When Ga3Os (P4_2/mnm) (pressure: 9 GPa) is calculated with PBEsol, the average volume per atom is 16.7 Å³/atom. When Ti3Zn2Si (P4/mmm) is calculated with LDA, the average volume per atom is 14.0 Å³/atom. We ran LDA on alpha-tetrafluoromethane (C2/c) (pressure: 1 GPa) (remark: doubtful: the pseudopotential, basis or grid may have caused an error) and found that its average volume per atom is 10.2 Å³/atom. As measured, CF4 (C2/c) at ambient pressure has a volume of 13.32 Å³/atom (diffraction). We ran PET-OMat-S (machine-learned potential) on Zr4PdLi (P4/mmm) and found that its average volume per atom is 20.8 Å³/atom.